Within HSE06, ordered BSe₀.₅S₀.₅ in R3̄m is found to have a calculated band gap of 2.8 eV.
Within r2SCAN+rVV10, Ni₂KS₃ in R3̄m is found to have a magnetic moment of 0.0 μB per atom.
Within r2SCAN, Nb₆Zr₃Mg in P4/mmm is found to have a bulk modulus of 108 GPa.
Fe₃Sr₂O₆Te in I4/mmm was studied in r2SCAN, where its formation energy equals -2.0 eV per atom.
Pb₃IrLa₅ in P6₃/mcm was studied in PBE, where its density equals 8.43 g/cm³, its energy above competing phases equals -22 meV/atom, its cohesive energy equals 4.81 eV/atom and its states at Fermi level equals 0.40 per eV per atom.
Within r2SCAN+U, CrLuCaO₄ in Pc is found to have a formation energy of -3.2 eV per atom.
Na₂SrS₂O₈ in R3̄m was studied in r2SCAN, where its density equals 3.42 g/cm³, its energy above competing phases equals 17 meV/atom and its cohesive energy equals 4.67 eV/atom.
Te₂Br in Cm was studied in r2SCAN+rVV10, where its volume equals 34 Å³ per atom. In experiments on Te2Br (Pnma), the volume is 31.98 Å³/atom (diffraction).
Within r2SCAN, FeSi₂ in Cmce is found to have a density of 5.08 g/cm³, an energy above competing phases of -100 meV/atom and a cohesive energy of 4.95 eV/atom. In experiments on it, the density is 4.94 g/cm³ (298 K, X-ray density).
ordered BSe₀.₂S₀.₈ in R3̄m was studied in r2SCAN, where its magnetic moment equals 0.0 μB per atom.
Within r2SCAN+rVV10, Sb₂S₃ in Cm is found to have a density of 3.99 g/cm³, an energy above competing phases of 75 meV/atom and a cohesive energy of 3.21 eV/atom. When Sb2S3 (Pnma) is measured, the cohesive energy is 3.12 eV per atom (heats of formation). When Sb2S3 (stibnite, Pnma) is measured, the density is 4.63 g/cm³ (calculated from X-ray cell).
K2ThP2 in P-3m1 was studied in HSE06, where its calculated least direct gap equals 1.93 eV.